Calculated properties

| Formula | Symmetry | Theory | Volume [Å3/atom] | lab value |
|---|---|---|---|---|
| W₃MoS₄Te₂Se₂ | Pm | MACE-MPA-0+D3(BJ) (machine-learned potential) | 20.0 | - |
| RbLaS2 | R-3m | PET-MAD-S 1.6 (machine-learned potential) | 30.7 | volume = 30.54 Å³/atom (293 K, diffraction) |